First-principles data

[PW91] Sn2TeSSe2, sheet, +0.75% biaxial strain in its plane (remark: doubtful): vacuum work function = 5.20 eV
[SCAN] calcite-type ScBO3 in R-3c: effective mass of electrons = 1.45 m₀
[TPSS] rhombohedral ordered In0.5Ga0.5As in R-3m, +1.6% biaxial strain in the (0001) plane: near-Fermi-level density of states (DOS, window half-width ≈ 0.2 eV) = 0.551 states/eV per atom, Fermi-surface average of vF = 7.617 10⁵ m/s
[GFN1-xTB (tight binding)] trigonal PtS2 in P-3m1, +1% uniaxial strain along [1-100]: volume = 16.7 Å^3/atom [measured: unstrained PtS2 (P-3m1): volume = 18.26 Å³/atom (diffraction)]